Simulation summary

Crystal  Symmetry  System  Functional  Atomic volume [Å3/atom]  experimental value
Sr2OIBr  Ima2  (100)-plane biaxial strain: -1.5%  r2SCANh  29.5  -
RbMg3ZnPAs2  Pmm2  -  DFT-PBEsol  23.8  -
Zr4S3Se2Te3  P3m1  -  SCAN+rVV10  26.5  -
TiMo2NbC4  Pmm2  -  r2SCAN+SOC  10.5  -
SnSi3  Cmcm  (100)-plane biaxial strain: -1.5%  DFT (r2SCAN)  22.9  -
Ir2Rh  Immm  -  r2SCAN+SOC  14.0  -
MgY3N  Pm-3m  -  hybrid DFT (HSE06)  23.2  -
ScAlN2  P4/nmm  -  DFT-PBEsol  9.9  -
La3Hg2  I4/mmm  -  HSEsol  30.1  -
KTlCu4Nb2S8  Pm  -2% biaxial strain in the (100) plane  DFT-PBEsol  21.7  -
ClF  P21/c  P = 4.5 GPa  r2SCAN+D3(BJ)  15.1  -
ZnAg  P4/nmm  -  rev-vdW-DF2  15.8  ZnAg (Pm-3m): volume 15.72 Å³/atom (diffraction)
Cd2Zn2STe3  Amm2  -  hybrid DFT (HSE06)  29.5  -
W3Hg  Pm-3n  -  hybrid DFT (HSE06)  16.4  -
IrAg2CuAl4  P3m1  -0.8% uniaxial strain parallel to [11-20]  hybrid DFT (HSE06)  15.8  -
hawleyite (CdS)  -  +1% uniaxial strain parallel to [001]  LAK  26.6  unstrained CdS (F-43m): volume 24.81 Å³/atom (diffraction)
BaZnIn2Ge  Imm2  -  DFT (r2SCAN)  26.1  -
Mg2SiGePSb3  P1  -  HSEsol  27.4  -
sphalerite-type CdSe  -  -2.4% uniaxial strain parallel to [111]  WC  27.9  unstrained CdSe (P63mc): volume 28.05 Å³/atom (diffraction)
LaIrH6  R-3m  -1.2% biaxial strain in the (11-20) plane  MACE-MPA-0 (machine-learned potential)  9.4  -
Hf6Nb2WIn3  Cmmm  -  DFT-PBEsol  20.0  -
AuIn  Pm-3m  -  sX-LDA  20.6  -
VW2CN2  C2  P = 10 GPa  PET-OMAD-S (machine-learned potential)  9.4  -
GeSi2C3  P3m1  -  DFT-PBEsol  10.8  -
NbO  P-6m2  -  MACE-MPA-0 (machine-learned potential)  11.2  NbO (Pm-3m): volume 12.44 Å³/atom (diffraction)
Ga5P4Sb  Imm2  -  DFT-PBEsol  21.5  -
MgTiCu4  Cmmm  -  hybrid DFT (HSE06)  13.6  -
Sn3Ge2C  I-4m2  +2% uniaxial strain along [001]  HSE12s  24.0  -
Mg2Zr2Hg  I4/mmm  -  DFT-PBEsol  21.3  -
TaMnIrAl  F-43m  -0.75% uniaxial strain parallel to [111]  optPBE-vdW  14.3  -
AlZn3GaSe6  R3m  -  BEEF-vdW  24.2  -
Ta2HfW5  Pmm2  -  DFT-PBEsol  16.9  -